Computed values

* trigonal magnesium zinc oxide MgZn3O4 [P3m1, No. 156], (0001) in-plane biaxial strain of +1.5%: DFT-PBE computed smallest direct gap 1.099 eV [observed: MgZn3O4 (alloy, P63mc): band gap 3.83 eV (film, optical absorption)]